GeSiCSn (#160), (11-20) face, 11.2 Å film by PBE -> D(E) averaged from about 0.2 eV below to about 0.2 eV above E<sub>F</sub> 0.168 states/eV per atom
CoNi2Si6 (Immm), (100) surface, 7.5 Å film by LDA (remark: doubtful) -> D(E) averaged from about 0.2 eV below to about 0.2 eV above E<sub>F</sub> 0.238 states/eV per atom
Pb2SSe (R-3m), (11-20) surface, 8.6 Å film by LDA (remark: doubtful: it includes the strain energy of another functional's geometry) -> E<sub>surf</sub> 0.53 J/m2
Sc<sub>2</sub>MgO<sub>4</sub> (#227), neutral V<sub>Mg</sub>, 28-atom cell, from the pure elements by PBEsol -> energy of formation 9.16 eV
TiMoN<sub>2</sub> (#187), (11-20) face, 7.1 Å film by PBEsol -> E<sub>surf</sub> 2.94 J/m2
Ga<sub>6</sub>AlIn<sub>5</sub>As<sub>3</sub>Sb<sub>9</sub> (#8) by PBEsol -> volume per atom 29.5 Å³/atom
β-quartz SiO<sub>2</sub> by rigid-ion Morse (force field) -> volume per atom 13.8 Å³/atom; vs experiment: volume 13.23 Å³/atom (diffraction)
MgCo<sub>6</sub>Si<sub>2</sub>Ge<sub>4</sub> (#187) by PBEsol -> volume per atom 12.3 Å³/atom
beta-InSe, 2D form, 1 layer by PBE+D3(BJ) -> cleavage energy 0.29 J/m2
Sr<sub>2</sub>TiMnO<sub>6</sub> (#225), neutral Ti<sub>Sr</sub>, 40-atom cell, from the pure elements by PBEsol (remark: not the ground state) -> energy of formation 2.12 eV
SrAlGeH (P3m1), (11-20) surface, 4.2 Å film by PBE (remark: doubtful: it includes the strain energy of another functional's geometry) -> E<sub>surf</sub> 0.80 J/m2
Rb<sub>4</sub>Pd<sub>3</sub>Ni<sub>3</sub>S<sub>8</sub> (#5) by r²SCAN+rVV10 -> theoretical widest gap in the density of states around E<sub>F</sub> 1.129 eV, theoretical electronic gap between occupied and empty levels 1.129 eV
SiC<sub>7</sub> (#215) by r²SCAN+D3(BJ) -> theoretical widest gap in the density of states around E<sub>F</sub> 2.893 eV, theoretical electronic gap between occupied and empty levels 2.893 eV
ordered Si<sub>0.5</sub>Sn<sub>0.25</sub>Ge<sub>0.25</sub> (#25) by GFN1-xTB (tight binding) -> Hill-averaged shear modulus G<sub>H</sub> 28.88 GPa, Hill-averaged Young's modulus 77.00 GPa, mixing energy relative to SiGe and SiSn in the Pmma structure -97.42 meV atom⁻¹
Mg<sub>2</sub>SnZn<sub>3</sub>S<sub>3</sub>Se<sub>3</sub> (#157), (10-10) face, 18.1 Å film by HSE06@PBE -> ionization potential 5.20 eV
ordered GeS<sub>0.2</sub>Te<sub>0.8</sub> (#8), (010) face, 8.1 Å film by r²SCAN -> ionization potential 4.72 eV
ordered BiSb<sub>3</sub>Se<sub>2.5</sub>S<sub>0.5</sub>Te<sub>3</sub> (#6) by PBE+D3(BJ) -> volume per atom 29.1 Å³/atom
Nb<sub>2</sub>C (#164) by MACE-MPA-0 (machine-learned potential) -> volume per atom 14.1 Å³/atom
ordered Sc<sub>0.6</sub>In<sub>0.4</sub>N (#12), Zn<sub>In</sub>, 1 in 6 by PET-OMat-S (machine-learned potential) -> ΔE<sub>sub</sub> 0.49 eV
zinc-blende HgSe, (110) face, 13.1 Å film by r²SCAN+D3(BJ) -> ionization potential 5.45 eV; vs experiment: HgSe (F-43m): ionisation energy 5.8 eV (photoelectric threshold)
PbSnS<sub>2</sub> (#38), (010) face, 4.1 Å film by r²SCAN -> ionization potential 5.25 eV
Nb6AsP5 (Imm2) by SevenNet-l3i5 (machine-learned potential) (remark: without LO-TO splitting) -> highest phonon wavenumber at q = 0 (without LO–TO splitting) 357 cm⁻¹
ordered In<sub>0.5</sub>Ga<sub>0.5</sub>Te, neutral In<sub>Te</sub> (next to 3 Ga) in a sheet, 36-atom cell by PBEsol -> theoretical widest gap in the density of states around E<sub>F</sub> 0.817 eV, theoretical electronic gap between occupied and empty levels 0.000 eV
Al<sub>3</sub>PAsSb (#156), Se<sub>P</sub>, 1 in 4 by PBEsol (remark: doubtful) -> total spin magnetic moment of the cell 0.331 Bohr magnetons, maximum local spin moment 0.012 Bohr magnetons